Calculated properties

Calculations on an atomically thin sheet of Zn$_{2}$PI with HSEsol (remark: doubtful) yield an ionization energy of 4.99 eV. With LDA, we obtain for the (110) surface of Na2S (space group Fm-3m) (15.8 Å film) an ionization energy of 4.83 eV. Calculations on an atomically thin sheet of ordered SnS$_{1.5}$Se$_{0.5}$ (space group Cm, monoclinic) (2-layer) with PBEsol+D3(BJ) (remark: doubtful) yield an electron affinity of 5.50 eV. With MS2, we obtain for neutral Al on the Cu site (Al$_\text{Cu}$) in θ-Al$_{2}$Cu (cell size N$_{atoms}$ = 24) a density of states within about 0.4 eV of the Fermi level of 0.302 states/eV per atom. With LDA, we obtain for an atomically thin sheet of TiSnSe$_{4}$ (space group C2/m, monoclinic) (3-layer) a cleavage energy of 0.27 J/m2. Calculations on Al3As2Sb (space group Imm2) with GGA-PBEsol yield an energy of formation of -0.31 eV/atom. Calculations on GdFeO3-type lanthanum titanium trioxide with GGA-PBEsol yield a lattice constant a of 5.583 Å, a lattice constant b of 7.833 Å, a lattice constant c of 5.513 Å, a density of 6.469 g/cm³, a mean distance to the nearest neighbour of 2.088 Å and a shortest distance between two atoms of 1.989 Å. In the lab, it shows a = 5.619, b = 7.916, c = 5.637 Å (290 K, X-ray diffraction, on the paper's own axes). With r²SCAN+SOC, we obtain for a neutral Mo vacancy (site 1 of 2) in TaW2Mo2N5 (space group P3m1) (40-atom cell, from the pure elements) (remark: doubtful: it includes the strain energy of another functional's geometry) a defect formation energy of -0.92 eV. With GGA-PBE, we obtain for the (100) surface of ordered PbS$_{0.5}$Se$_{0.5}$ (space group P4/nmm, tetragonal) (film 8.6 angstroms in thickness) an ionization energy of 4.52 eV. With WC, we obtain for the (10-11) surface of Ba2N (space group R-3m) (10.1 Å film) (remark: doubtful: it includes the strain energy of another functional's geometry) a surface energy of 0.29 J/m2. With LDA, we obtain for substitutional Pb on the Ti site (Pb$_\text{Ti}$) (site 1 of 3) in Ti$_{5}$SnN$_{6}$ (space group C2/m, monoclinic) (1-in-10 replacement) a density of states within about 0.4 eV of the Fermi level of 0.394 states/eV per atom. Calculations on HfNbO4 (space group I41/amd) with GGA-PBE (remark: doubtful) yield a density of states within about 0.4 eV of the Fermi level of 0.621 states/eV per atom.